First-principles data

Task: estimate the DFT (r2SCAN) result for Ti$_2$HfBa$_3$O$_9$ (Amm2) (+2.4% uniaxial strain along [001]).
Answer: V/N 13.8 Å3/atom

Task: estimate the PET-OMat-S (machine-learned potential) result for Ga$_5$SbP$_6$ (P3m1) (remark: without LO-TO splitting).
Answer: highest-frequency Γ mode without LO–TO splitting 351 cm-1

Task: estimate the HSE06@PBE result for AlGa$_2$PAs$_2$ (P3m1) (+0.75% biaxial strain in the (11-20) plane).
Answer: computed band gap E$_g$ 1.74 eV

Task: estimate the DFT-PBEsol result for ZrHfCo$_4$Si$_4$ (Cmmm).
Answer: largest Si–ligand distance in the first coordination shell 2.332 Å

Task: estimate the DFT-PBEsol result for In2GaAlSe6 (R3) (+3% uniaxial strain along [0001], other dimensions held) (remark: doubtful).
Answer: D(E) averaged from about 0.2 eV below to about 0.2 eV above E$_F$ 0.025 states/eV per atom

Task: estimate the PW91 result for an ultrathin sheet of Pt$_3$S$_3$Te$_2$Se (+2% biaxial strain in its plane).
Answer: computed lowest direct bandgap 1.233 eV

Q: What does DFT (r2SCAN) give for SnSi3O8 (Pmm2) (+2% uniaxial strain along [001])?
A: The average electron effective mass is 0.33 m_0.

Task: estimate the PBE+D3(BJ) result for BiSb$_3$Se$_3$Te$_3$ (R3m).
Answer: V/N 29.2 Å3/atom

Task: estimate the rSCAN result for MoN (P63/mmc) (+2% biaxial strain in the (0001) plane, other dimensions held).
Answer: N(E$_F$) 0.375 states/eV per atom

Q: What does DFT-PBE give for A15 Mo3Ga (Pm-3n) (+2.25% biaxial strain in the (001) plane)?
A: The D(E) averaged from about 0.2 eV below to about 0.2 eV above E$_F$ is 0.484 states/eV per atom, the energy relative to the unstrained structure is 21.07 meV atom⁻¹ and the half-trace of the in-plane stress tensor (compression negative) is 9.486 GPa.

Task: estimate the DFT (LDA) result for VZr$_2$TiN$_4$ (P4mm).
Answer: D(E) averaged from about 0.2 eV below to about 0.2 eV above E$_F$ 0.560 states/eV per atom, near-E$_F$ spin polarization 18.28 % and maximum atom-resolved spin moment 0.634 μ_B

Task: estimate the MACE-MPA-0 (machine-learned potential) result for Co$_3$MoGeSi$_3$ (R3).
Answer: V/N 12.2 Å3/atom

Task: estimate the PET-MAD-S 1.6 (machine-learned potential) result for ordered Ge$_{0.5}$Si$_{0.5}$O$_2$ (C2) (+1.5% uniaxial strain along [100], other dimensions held).
Answer: energy relative to the unstrained structure 0.786 meV atom⁻¹ and uniaxial stress σ (positive in tension) 1.104 GPa

Task: estimate the DFT (r2SCAN) result for Be$_2$HgCdS$_4$ (P3m1).
Answer: formation energy from the elements -0.73 eV per atom

Q: What does AM05 give for Al$_2$Ni (P-3m1) (+1.5% biaxial strain in the (0001) plane, other dimensions held) (remark: doubtful)?
A: The Fermi-surface average of v$_F$ is 5.739 10⁵ m/s.

Q: What does WC give for cubic CsSnBr3 (Pm-3m) (-1% uniaxial strain along [110])?
A: The orientationally averaged effective hole mass (harmonic average) is 0.059 m_0.

Task: estimate the r²SCAN+SOC result for NaTl-type InNa (remark: without LO-TO splitting).
Answer: highest-frequency Γ mode without LO–TO splitting 175 cm-1

Task: estimate the HSE06@PBE result for K$_2$HCl (P4/mbm).
Answer: computed lowest direct bandgap 4.902 eV

Task: estimate the DFT-PBEsol result for ordered Ga$_{0.5}$Al$_{0.5}$ (R-3m) (-1% biaxial strain in the (0001) plane) (remark: doubtful: the k-mesh, or the interpolation on it, may be too coarse).
Answer: c-axis lattice parameter 13.84 Å, calculated density 4.752 g/cm3, mean nearest-neighbor separation 2.853 Å, min. Al–1NN distance 2.853 Å, largest Al–ligand distance in the first coordination shell 2.908 Å and lattice strain perpendicular to the (0001) planes 1.728 %

Q: What does CHGNet 0.3.0 (machine-learned potential) give for NbTiO$_4$ (I-4m2) (+1.6% biaxial strain in the (001) plane)?
A: The V/N is 12.7 Å3/atom.

Task: estimate the PET-OMat-S (machine-learned potential) result for SnF$_2$ (P4$_2$/mnm).
Answer: ΔE relative to P41212 77.18 meV atom⁻¹

Task: estimate the GFN1-xTB (tight binding) result for zinc-blende Si$_{0.5}$Ge$_{0.5}$ (+1.5% biaxial strain in the (001) plane, other dimensions held) (remark: without LO-TO splitting).
Answer: highest-frequency Γ mode without LO–TO splitting 314 cm-1
Measurements on Si0.5Ge0.5 (diamond-type random alloy, Fd-3m) find a highest zone-centre phonon of 490 cm⁻¹ (film, 300 K, Raman scattering).

Task: estimate the GFN1-xTB (tight binding) result for ordered Sn$_{0.5}$Si$_{0.125}$Ge$_{0.375}$ (P3m1) (+1.5% biaxial strain in the (0001) plane).
Answer: V/N 28.6 Å3/atom

Q: What does MACE-MPA-0 (machine-learned potential) give for PNbS$_4$ (I-4)?
A: The Voigt–Reuss–Hill shear modulus is 3.46 GPa, the aggregate Young's modulus Y (VRH) is 8.99 GPa, the elastic tensor component C$_{11}$ is 9.33 GPa, the elastic tensor component C$_{12}$ is 2.84 GPa, the elastic tensor component C$_{13}$ is 8.53 GPa and the elastic tensor component C$_{33}$ is 23.89 GPa.